{"compound": "NaAlSe2", "space_group": "C2/c, monoclinic", "method": "r2SCAN", "calculated Eg^dir [eV]": 3.295}
{"compound": "Pd2PtTe3Se3", "space_group": "R3, rhombohedral", "method": "PBEsol", "cell volume per atom [Å3/atom]": 21.6}
{"compound": "MgHfN2", "space_group": "I41/amd, tetragonal", "method": "r2SCAN", "cell volume per atom [Å3/atom]": 11.2}
{"compound": "Cu2SnCl6", "space_group": "R3, rhombohedral", "system": "biaxial ε∥ = -3%, (0001) plane", "method": "HSE06+D3(BJ)", "cell volume per atom [Å3/atom]": 21.5}
{"compound": "SrNiMnZn", "space_group": "R3m, rhombohedral", "method": "LDA", "net magnetization [μ_B/atom]": 0.74}
{"compound": "VW", "space_group": "R-3m, rhombohedral", "system": "superlattice with a 4 + 4 repeat", "method": "PBEsol", "DOS near EF (about ±0.4 eV) [states/eV per atom]": 0.891}
{"compound": "chalcopyrite MgSiN2", "system": "biaxial ε∥ = +1%, (001) plane", "method": "DD-RSH-CAM", "calculated Eg^dir [eV]": 5.894, "lab value": "MgSiN2 (Pna21): smallest direct gap 6.35 eV (film, optical transmittance)"}
{"compound": "MoCo2", "space_group": "Fd-3m, cubic", "method": "r2SCAN+rVV10", "net magnetization [μ_B/atom]": 1.34}
{"compound": "Sr2SCl2", "space_group": "R-3m, rhombohedral", "system": "same cell size and shape as Sr2SBr2", "method": "vdW-DF3-opt2", "lowest optical phonon frequency at Γ (imaginary shown as negative) [1/cm]": 64.42}
{"compound": "ordered ZnSe0.2Te0.8", "space_group": "Imm2, orthorhombic", "method": "HSE06", "calculated band gap Eg [eV]": 2.05}
{"compound": "CuGa3As2Se2", "space_group": "P-4m2, tetragonal", "method": "LDA", "lowest optical phonon frequency at Γ (imaginary shown as negative) [1/cm]": 54.87}
{"compound": "In2Al2GaSb4As", "space_group": "Imm2", "method": "SevenNet-l3i5 (machine-learned potential)", "B0 [GPa]": 44}
{"compound": "vacancy-ordered double perovskite Rb2PtBr6", "method": "PBEsol", "cell volume per atom [Å3/atom]": 31.0}
{"compound": "Sc2AuCu", "space_group": "Fm-3m", "method": "AM05", "DOS near EF (about ±0.2 eV) [states/eV per atom]": 0.724, "average electron speed at the Fermi level [10⁵ m/s]": 4.006}
{"compound": "NiAgIn", "space_group": "Imma, orthorhombic", "method": "PBEsol", "remark": "without LO-TO splitting", "highest optical phonon frequency at Γ [1/cm]": 253}
{"compound": "MgCd2HgS4", "space_group": "Amm2, orthorhombic", "method": "r2SCAN", "directionally averaged hole effective mass (harmonic mean) [mₑ]": 0.371}
{"compound": "Y2Sc2Se3S", "space_group": "Pm, monoclinic", "system": "biaxial ε∥ = -3%, (001) plane", "method": "LDA", "DOS near EF (about ±0.2 eV) [states/eV per atom]": 0.298, "energy relative to the unstrained structure [meV per atom]": 18.34, "half-trace of the in-plane stress tensor (compression negative) [GPa]": -4.934}
{"compound": "Cd4MgZnSe5Te", "space_group": "Cm, monoclinic", "system": "biaxial ε∥ = -1%, (001) plane", "method": "LDA", "calculated Eg^dir [eV]": 0.525}
{"compound": "Li2Sc2STe3", "space_group": "C2, monoclinic", "system": "same cell size and shape as Li2In2STe3", "method": "DD-r2SCANH", "calculated Eg^dir [eV]": 3.270}
{"compound": "Pb5Se4Te", "space_group": "R-3m", "system": "+2% biaxial strain in the (0001) plane, other dimensions held", "method": "GFN1-xTB (tight binding)", "remark": "without LO-TO splitting", "highest optical phonon frequency at Γ [1/cm]": 183}
{"compound": "half-Heusler ZrPdSn", "system": "biaxial ε∥ = +1%, (111) plane", "method": "TASK", "calculated Eg^dir [eV]": 1.457}
{"compound": "LaSe2", "space_group": "Immm, orthorhombic", "system": "biaxial ε∥ = +1.5%, (010) plane", "method": "optB88-vdW", "cell volume per atom [Å3/atom]": 30.3}
{"compound": "ordered In0.8Al0.2As", "space_group": "I-4m2, tetragonal", "method": "B3PW91", "calculated band gap Eg [eV]": 0.97}
{"compound": "ZrV2CN2", "space_group": "Imm2, orthorhombic", "system": "same cell size and shape as ZrNb2CN2", "method": "SOGGA", "DOS near EF (about ±0.2 eV) [states/eV per atom]": 0.716}